{"compound": "monoclinic iron germanide", "method": "r²SCAN", "volume per atom [Å³ per atom]": 14, "experiment": "FeGe (P213): volume 12.89 Å³/atom (diffraction)"}
{"compound": "ScCu₃O₆", "space_group": "Cmmm, No. 65", "method": "r²SCAN+U", "ρ [g/cm³]": 5.41, "energy relative to competing phases [meV/atom]": 123}
{"compound": "GaAuSr", "space_group": "P2₁3, No. 198", "method": "r²SCAN", "volume per atom [Å³ per atom]": 26}
{"compound": "γ-manganese selenide", "method": "r²SCAN", "largest site-resolved magnetic moment [μ_B]": 4.26, "μ_0M_s [T]": 0.00, "E(lowest non-FM order) − E(FM) [meV per magnetic atom]": -122}
{"compound": "Pd₅B₂", "space_group": "C2/c, No. 15", "method": "r²SCAN", "ΔE_f [eV per atom]": -0.3, "experiment": "formation enthalpy -179.3 kJ/mol (Mn5C2 type)"}
{"compound": "GaPd₂Mg₂", "space_group": "Immm, No. 71", "system": "(013) surface plane", "method": "r²SCAN", "workfunction [eV]": 3.9}
{"compound": "Sc₄Th", "space_group": "Cmmm, No. 65", "system": "(130) surface plane", "method": "r²SCAN", "γ_surf [J m⁻²]": 1.3}
{"compound": "Y4As3", "space_group": "R-3m", "method": "r²SCAN", "degree of current spin polarization (negative when minority-spin dominated) [%]": 0.00, "lowest plasma frequency ω_p along any direction [eV]": 1.06, "intraband plasma frequency maximised over crystal directions [eV]": 2.61, "ρ × λ [10⁻¹⁶ Ω m²]": 39.4, "(ρλ)_min (best transport axis) [10⁻¹⁶ Ω m²]": 28.7, "ρ_0λ along the worst transport axis [10⁻¹⁶ Ω m²]": 154.5}
{"compound": "AlGaCu₂S₄", "space_group": "I-4, No. 82", "method": "r²SCAN", "LTC in the direction of easiest heat flow at 300 K from the phonon Boltzmann equation at the r2SCAN level [W m⁻¹ K⁻¹]": 8.31, "increase in κ_L from natural abundance to isotopically pure at 300 K in r2SCAN [%]": 0.39}
{"compound": "Ga₂Ca₃N₄", "space_group": "C2/c, No. 15", "method": "r²SCAN", "volume per atom [Å³ per atom]": 14}
{"compound": "Cu₂Ba₂O₃", "space_group": "C2/m, No. 12", "method": "r²SCANh", "calculated min. direct gap [eV]": 3.31, "calculated band-gap energy (incl. SOC) [eV]": 3.09, "ρ [g/cm³]": 5.06, "energy relative to competing phases [meV/atom]": 22}
{"compound": "t-zirconia", "method": "HSE", "magnetic moment per atom [Bohr magnetons per atom]": 0.0}